PET-OMat-S+D3(BJ) (machine-learned potential) predicts that orthorhombic In<sub>2</sub>GaSb<sub>3</sub> in No. 36 has a volume of 32.8 Å³ per atom.
DFT (PBE) gives cubic Li<sub>2</sub>AgAl in No. 225 a C44 of 49.11 GPa and a Voigt-Reuss-Hill Poisson ratio ν<sub>VRH</sub> of 0.307.
PET-OMAD-S+D3(BJ) (machine-learned potential) gives hexagonal InGaS<sub>2</sub> in No. 186 a lowest Γ-point phonon frequency excluding acoustic modes (imaginary reported as negative) of 25.10 cm^-1.
DFT (PBE) predicts that tetragonal CsCdIBr<sub>2</sub> in No. 123 has a lowest Γ-point phonon frequency excluding acoustic modes (imaginary reported as negative) of 17.59 cm^-1.
LAK gives Zr5CN4 in C2/m (+3% biaxial strain in the (001) plane) a density of states within about 0.2 eV of the Fermi energy of 0.296 states/eV per atom, an energy difference ΔE with respect to the unstrained lattice of 33.03 meV per atom and a ⟨σ<sub>∥</sub>⟩ (tension positive) of 13.63 GPa.
HSE06@PBE predicts that a sheet of PbCl2 (on the lattice of PbBr2) has a calculated electronic band gap of 3.95 eV.
DFT (PBE) predicts that rhombohedral Cr<sub>3</sub>VSi<sub>4</sub> in No. 146 has a ΔH<sub>f</sub> of -0.33 eV atom⁻¹.
PET-OMat-S (machine-learned potential) gives orthorhombic RuCoPdNi in No. 47 ((001) biaxial strain, ε = -3%) an energy difference ΔE with respect to the unstrained lattice of 23.12 meV per atom and a ⟨σ<sub>∥</sub>⟩ (tension positive) of -10.40 GPa.
DFT (PBEsol) gives K3PS4 in I-42m (remark: doubtful) a directional harmonic mean hole mass ⟨1/m<sub>h</sub>*⟩⁻¹ of 5.715 m_e.
DFT (PBEsol) predicts that orthorhombic Mn<sub>2</sub>PtPd in No. 47 (uniaxial strain ε = +1.2% along [100]) has a volume of 14.0 Å³ per atom.
GFN1-xTB (tight binding) predicts that wurtzite CuCl in P63mc has an electron effective mass m* of 0.40 m_e. Experiment gives CuCl (phase not stated) an electron mass of 0.43 m_e (derived from exciton-electron collision model and exciton reduced mass 0.39, H-band luminescence shift).
DFT (PBEsol) gives Ni7Ge2Si2 in P3m1 (at 2 GPa) a volume of 11.5 Å³ per atom.
DFT (PBEsol) gives B2 MgAg in No. 221 an a of 3.282 Å, a theoretical density of 6.206 g cm⁻³ and an average nearest-neighbor distance of 2.843 Å. When MgAg (Pm-3m) is measured, a = 3.28 Å (diffraction) and the density is 6.07 g/cm³ (beta', single crystal, 200 K).
DFT (LDA) predicts that trigonal CrSe<sub>2</sub> in No. 164 ((0001) biaxial strain, ε = -0.75%) has a total magnetic moment per atom of 0.71 μB/atom.
DFT (LDA) gives monoclinic Pt<sub>2</sub>Pd<sub>2</sub>GeSi<sub>3</sub> in No. 6 ((001) biaxial strain, ε = -4.5%) a distance from Ge to its farthest first-shell neighbor of 2.698 Å and a (001) out-of-plane strain of 5.630 %.
HSE06@PBE predicts that In2GaAl3P6 in P-4m2 (-1% biaxial strain in the (110) plane) has a calculated electronic band gap of 2.16 eV.